Calculated properties

B₄FeNa₆O₁₀ (space group P1̄, #2)
functional: PBE+U
cell volume per atom: 13.4 Å³/atom

Hg2SSe (space group R3m), on the lattice of Cd2SSe
functional: LDA
average nearest-neighbor distance ⟨d_NN⟩: 2.525 Å
⟨d_NN⟩ (Hg site, 4-fold coordination): 2.555 Å

hexagonal CdTe
functional: r2SCAN
melting temperature T_m: 1297 K
experiment: CdTe (cubic, F-43m): melting point = 1098 °C

ScBi2FeO6 (space group R3)
functional: SevenNet-l3i5 (machine-learned potential)
minimum optical phonon frequency ω_min at the Γ point (imaginary modes negative): 79.28 cm-1

ClIn₂Sb (space group Pmn2₁, #31), under uniaxial strain of +2% in the [010] direction
functional: PET-OMat-S (machine-learned potential)
cell volume per atom: 31.6 Å³/atom

fluorite-type CoSi₂, (001) in-plane biaxial strain of +0.8%
functional: rev-vdW-DF2
cell volume per atom: 12.9 Å³/atom
experiment: unstrained CoSi2 (Fm-3m): volume = 12.87 Å³/atom (diffraction)

Li₃NbS₄ (space group P4̄3m, #215), (001) in-plane biaxial strain of +1.5%
functional: HSE06@PBE
calculated energy band gap: 4.07 eV

CuZnGe2O6 (space group R3)
functional: MACE-MPA-0 (machine-learned potential)
cell volume per atom: 10.0 Å³/atom

CaF2 (space group Pmc21)
functional: r2SCAN
energy per atom referenced to the Pnma structure: 169.8 meV atom⁻¹

Ga₃InTe₄ (space group P3m1, #156), under uniaxial strain of +2% in the [11̄00] direction
functional: PBE+D3(BJ)
cell volume per atom: 31.3 Å³/atom

Cd₂Sb₂Te₅ (space group P3̄m1, #164), under uniaxial strain of +2.25% in the [112̄0] direction
functional: HSE06
remark: doubtful: the step to a band edge, which was taken from another method's bands, may not hold here
calculated energy band gap: 0.00 eV

frankdicksonite (BaF₂)
functional: PBEsol
calculated energy band gap: 6.56 eV
experiment: band gap = 10.6 eV

GePdPt₃Si₃ (space group Pm, #6), (100) in-plane biaxial strain of +1.5%
functional: vdW-DF2
mean density of states in a window of roughly ±0.2 eV centred on E_F: 0.331 states/eV per atom
avg. in-plane stress (+ = tension): 2.019 GPa

AsB₂In₂N₃ (space group P6̄m2, #187)
functional: LDA+SOC
mean density of states in a window of roughly ±0.2 eV centred on E_F: 0.276 states/eV per atom

Pb2HfTiO6 (space group Pmm2)
functional: MS2
remark: doubtful
hole effective mass (harmonic mean over directions): 0.534 m_e

AgAl₃ (space group P4/mmm, #123), (001) in-plane biaxial strain of -3%
functional: PBE
minimum optical phonon frequency ω_min at the Γ point (imaginary modes negative): 70.75 cm-1

CaO₈Sc₂Si₂ (space group P3̄c1, #165)
functional: PW91
calculated minimum direct band gap: 4.822 eV

Ag3As (space group Pm-3m)
functional: SCAN
mean density of states in a window of roughly ±0.2 eV centred on E_F: 0.293 states/eV per atom

RbZn4As3 (space group P4/mmm), +0.75% biaxial strain in the (001) plane
functional: r2SCAN
remark: doubtful: the k-mesh, or the interpolation on it, may be too coarse
minimum optical phonon frequency ω_min at the Γ point (imaginary modes negative): -67.07 cm-1

GeSi₇TaW₃ (space group Imm2, #44)
functional: SevenNet-0 (machine-learned potential)
cell volume per atom: 14.2 Å³/atom

AgCuAl2 (space group R3m), -2% biaxial strain in the (11-20) plane
functional: PBE
cell volume per atom: 15.3 Å³/atom

AsGa₃InP₃ (space group Cm, #8), (001) in-plane biaxial strain of -2%
functional: PBEsol
cell volume per atom: 21.4 Å³/atom

CdNa (space group Pmmn, #59), under uniaxial strain of +1.2% in the [100] direction
functional: WC
mean density of states in a window of roughly ±0.2 eV centred on E_F: 0.396 states/eV per atom
total energy per atom referenced to zero strain: 0.480 meV atom⁻¹
axial stress under uniaxial loading (tensile positive): 0.436 GPa

La₂O₇Si₂ (space group P2₁/m, #11)
functional: r2SCAN+D3(BJ)-ATM
minimum optical phonon frequency ω_min at the Γ point (imaginary modes negative): 55.30 cm-1
average high-frequency dielectric constant: 3.152
n_avg (long-wavelength limit, mean over directions): 1.775
experiment: La2O7Si2 (phase not stated): refractive index = 1.752 (at 589 nm, least principal value)

S₄Se₂Sn₃ (space group P3̄m1, #164)
functional: PBE+D3(BJ)
electron effective mass m*: 0.35 m_e

Au₂O₄SnSr (space group P3̄m1, #164), ε_biax = +3.6% in the (101̄0) plane, all other strains zero
functional: LDA
remark: doubtful
total energy per atom referenced to zero strain: 31.79 meV atom⁻¹

PTa (space group I4₁md, #109), constrained to the TaAs lattice
functional: PET-MAD-S 1.6 (machine-learned potential)
elastic tensor component C44: 91.12 GPa
ν (Hill average): 0.257
aggregate compressional wave velocity V_P: 5.258 km/s
S-wave velocity of the polycrystalline material: 3.009 km/s
elastic Debye temperature θ_D: 384.6 K

CdPbSSe (space group R3m, #160)
functional: r2SCAN+D3(BJ)
hole effective mass (harmonic mean over directions): 0.446 m_e

berthierite (FeS₄Sb₂), at 8 gigapascals
functional: r2SCAN
cell volume per atom: 18.0 Å³/atom
experiment: FeS4Sb2 (Pnma) at ambient pressure: volume = 21.65 Å³/atom (diffraction)

GeHfO₄ (space group Cmmm, #65), (001) in-plane biaxial strain of +2%
functional: LDA
minimum optical phonon frequency ω_min at the Γ point (imaginary modes negative): 145.7 cm-1
average high-frequency dielectric constant: 4.687
n_avg (long-wavelength limit, mean over directions): 2.165

BiNaO₆Ti₂ (space group R3, #146)
functional: r2SCAN
remark: doubtful
minimum Bi–neighbor distance d_min: 2.311 Å

O₁₂ReW₃ (space group Cm, #8), at 5 gigapascals
functional: PET-OMat-S (machine-learned potential)
remark: doubtful
cell volume per atom: 13.9 Å³/atom